{"formula": "CsCl-type LuPd", "xc": "LAK", "volume [A^3/atom]": 21.0, "observed": "volume = 20.04 Å³/atom (diffraction)"}
{"formula": "ThSi2-type BaGe2", "sg": "I41/amd", "xc": "r2SCAN+D3", "volume [A^3/atom]": 27.6, "observed": "volume = 27.76 Å³/atom (diffraction)"}
{"formula": "Fe3Si", "sg": "Fm-3m", "xc": "vdW-DF3-opt2", "volume [A^3/atom]": 10.8, "observed": "volume = 11.34 Å³/atom (diffraction)"}
{"formula": "TiOBr", "sg": "Pmmn", "xc": "DFT (PBEsol)", "volume [A^3/atom]": 18.2, "observed": "volume = 18.77 Å³/atom (diffraction)"}
{"formula": "La4Cu6MnS10", "sg": "P-1", "xc": "vdW-DF3-opt2", "volume [A^3/atom]": 19.0, "observed": "volume = 19.36 Å³/atom (diffraction)"}
{"formula": "L21 Ru2TiGe", "xc": "BLYP", "volume [A^3/atom]": 14.7}
{"formula": "Ta4AlC3", "sg": "P63/mmc", "xc": "DFT-LDA", "volume [A^3/atom]": 12.4, "observed": "volume = 12.64 Å³/atom (293 K, diffraction)"}
{"formula": "bcc Ba", "xc": "HSE06+D3", "volume [A^3/atom]": 60.6, "observed": "volume = 62.50 Å³/atom (5 K, diffraction)"}
{"formula": "Cu2ZnGeSe4", "sg": "I-4", "xc": "MS2", "volume [A^3/atom]": 21.5, "observed": "Cu2ZnGeSe4 (I-42m): volume = 21.73 Å³/atom (diffraction)"}
{"formula": "hcp Mg", "sg": "P63/mmc", "xc": "vdW-DF3-opt2", "volume [A^3/atom]": 22.7, "observed": "volume = 23.79 Å³/atom (diffraction)"}
{"formula": "Ti2Ag", "sg": "I4/mmm", "xc": "r2SCAN+D4", "volume [A^3/atom]": 16.9}
{"formula": "ZrSeS", "sg": "P3m1", "xc": "HSEsol", "volume [A^3/atom]": 24.2}
{"formula": "MnBr2", "sg": "P-3m1", "xc": "DFT (PBE)", "volume [A^3/atom]": 31.4}
{"formula": "CsNbB2O6", "sg": "Pmn21", "xc": "revPBE+D3", "volume [A^3/atom]": 15.0, "observed": "volume = 14.58 Å³/atom (diffraction)"}
{"formula": "natrotantite (Na2Ta4O11)", "xc": "revTPSS", "volume [A^3/atom]": 12.1, "observed": "volume = 11.99 Å³/atom (diffraction)"}
{"formula": "α-SnSe", "sg": "Pnma", "xc": "B3LYP", "volume [A^3/atom]": 33.5, "observed": "SnSe (Fm-3m): volume = 27.27 Å³/atom (diffraction)"}
{"formula": "Ag2WO4", "sg": "Pnn2", "xc": "BEEF-vdW", "volume [A^3/atom]": 14.9}
{"formula": "K2Ca(CO3)2", "sg": "R-3m", "xc": "vdW-DF3-opt2", "volume [A^3/atom]": 13.5, "observed": "volume = 13.80 Å³/atom (diffraction)"}
{"formula": "CsCl-type TiFe", "xc": "revPBE+D3", "volume [A^3/atom]": 12.2, "observed": "volume = 13.18 Å³/atom (diffraction)"}
{"formula": "CsSnI3", "sg": "Pnma", "xc": "vdW-DF-cx", "remark": "it relaxed far from the starting structure", "volume [A^3/atom]": 45.2, "observed": "volume = 43.59 Å³/atom (300 K, diffraction)"}
{"formula": "TiN", "xc": "r2SCAN-L", "volume [A^3/atom]": 9.5, "observed": "volume = 9.49 Å³/atom (diffraction)"}
{"formula": "La3CuO2S3", "sg": "Pnma", "xc": "optB88-vdW", "volume [A^3/atom]": 19.3, "observed": "volume = 19.20 Å³/atom (diffraction)"}
{"formula": "CeIr2", "sg": "Fd-3m", "xc": "AM05", "volume [A^3/atom]": 17.7}
{"formula": "KAg2SbS3", "sg": "P-1", "xc": "DFT-LDA", "volume [A^3/atom]": 22.6, "observed": "volume = 24.70 Å³/atom (293 K, diffraction)"}